Calculated properties

MgCdSn2As4 in I-4, #82, bands: hse06, direction: fastest, kelvin: 300, field: 100, length: 50, height: 0.42 by ensemble Monte Carlo (on r²SCAN's valleys corrected by HSE06, with an input set by hand) (remark: with an input chosen by hand) → electron v_avg from x = 0 to 50 nm under an applied field of 100 kV/cm 5.09 10⁷ cm/s, μe along the field (Monte Carlo) 8500 cm²/Vs
Sr2ZnSbP in Cmc21 by HSE06 → theoretical band gap 0.7 eV
La2HgS4 in C2/m, #12 by phonons at Γ and the response to a field (r²SCAN) → zero-frequency dielectric constant ε(0) given to AMSET 12.0, effective polar optical phonon energy 33 meV
NaTaN2 in R-3m, #166 by Meep, on r²SCAN with the gap of HSE06 → metalens zone efficiency at 532 nm 79.9 %
cubic SrTiO3 by r2SCAN → V/N 12 A^3/atom [observed: volume 11.85 Å³/atom (diffraction)]
Sc2SnO5 in Cmc21, #36 by HSE06 → theoretical min. direct gap 5.16 eV
Ca5Cr2N7 in P-1, #2 by r2SCAN → shear modulus G 50 GPa, Young's modulus E 126 GPa
SrPd2Sb2 in P4/nmm, #129 by r2SCAN → V/N 23 A^3/atom
Ta4Ga2C in Pbam, #55 by r2SCAN → density 13.21 g cm⁻³, energy above the convex hull of competing phases 120 meV per atom, cohesive energy (E_coh) 6.83 eV/atom, DOS at EF 0.37 per eV per atom
Hf3Re2Au in P4/mmm, (001) surface by r2SCAN → surface energy γ 1.6 J/m²
B2 HfRu in Pm-3m, #221 by r²SCAN, from the Fermi surface → average plasma frequency 4.26 eV
NaLa(CO3)2 in Pmc21, #26 by Boltzmann equation in r²SCAN → proportion of κL due to wave-like phonon tunnelling at 300 K (Boltzmann equation, r2SCAN) 23.16 %, κL,max/κL,min at 300 K (r2SCAN, BTE) 1.44, lattice thermal conductivity along the least conductive direction at 300 K (r2SCAN) 1.33 W m⁻¹ K⁻¹, average frequency-normalised phonon linewidth at 300 K (Boltzmann transport, r2SCAN) 4.50 %, average lattice thermal conductivity at 300 K from the Boltzmann transport equation with r2SCAN 1.70 W m⁻¹ K⁻¹
HoWC2 in Pnma, #62 by r2SCAN (remark: 4f moments left out) → net magnetization 0.0 Bohr magnetons per atom
NdVO3 in P21/m by r²SCAN+U (remark: 4f moments left out) → net magnetization 0.0 Bohr magnetons per atom
Bi2MgMnO6 in R3 by HSE06, on the structure from r²SCAN+U, of the electrons alone, at long wavelengths → birefringence 0.063, real part of the refractive index 2.455
HfTeSe in P3m1 by r²SCAN+rVV10 → shear modulus G 22 GPa, Young's modulus E 53 GPa
Li2PtO2 in Immm by HSE06+D3 → formation energy from the elements -1.5 eV/atom
Sc6Ir2O in P21/c, #14 by r2SCAN → formation energy from the elements -1.3 eV/atom
LiSr3Tl in Cmcm, wavelength: 555, thickness: 200 by PBEsol → smallest eigenvalue of the plasma frequency tensor 2.10 eV, median-to-maximum ratio of the plasma frequencies along the three principal axes 0.90, power reflection coefficient at 555 nm 53 %, plasmonic quality factor −ε1/ε2 at 555 nm 0.53, perceptual lightness L* 76.9, CIELAB a* 2
ZnBeSi2N4 in Pc, #7, temperature: 300, grain: 20 by HSE06 → BTE-predicted c-direction phonon thermal conductivity κph at 300 K in HSE06 33.17 W m⁻¹ K⁻¹
tetragonal LaOF by r2SCAN → lattice thermal conductivity κa at 300 K from r2SCAN BTE calculations 8.40 W m⁻¹ K⁻¹, b-axis lattice thermal conductivity at 300 K from the Boltzmann transport equation with r2SCAN 8.40 W m⁻¹ K⁻¹, c-axis phonon thermal conductivity κph at T = 300 K (Boltzmann transport equation, r²SCAN meta-GGA) 4.78 W m⁻¹ K⁻¹, κ-weighted median phonon MFP (r2SCAN, BTE, 300 K) 16.3 nm, mean κ_lat at 300 K with no phonon–isotope scattering (r2SCAN phonon BTE) 7.20 W m⁻¹ K⁻¹, four-phonon scattering fraction for heat-carrying modes at 300 K from the Boltzmann transport equation with r2SCAN 6.5 %
HfZrFe4 in F-43m, #216 by r2SCAN → maximum local magnetic moment 2.49 μ_B, magnetization 0.96 T, magnitude of the spin polarisation P at the Fermi energy 6 %, E(lowest non-FM order) − E(FM) 162 meV per magnetic atom
In2S3 in R-3c, #167 by AMSET without the carriers' screening of phonons (r²SCAN's bands fitted to HSE06's, with spin-orbit coupling) → μp at 600 K from AMSET 5 cm²/Vs, AMSET-calculated p-type power factor maximized over carrier concentration at 600 K 10.9 μW/(cm K²), AMSET thermopower at 600 K for 10¹⁹ cm⁻³ hole doping 508 μV/K, maximum p-type thermoelectric figure of merit at 600 K (assumed κL) 0.49, μh (AMSET, 600 K, second-best axis) 5 cm²/Vs, polar optical phonon scattering rate of holes in the pure crystal at 600 K 280.0 per ps
MgInAlS4 in P3m1, #156 by r²SCAN+rVV10 → density 3.17 g cm⁻³, energy above the convex hull of competing phases 50 meV per atom, cohesive energy (E_coh) 4.11 eV/atom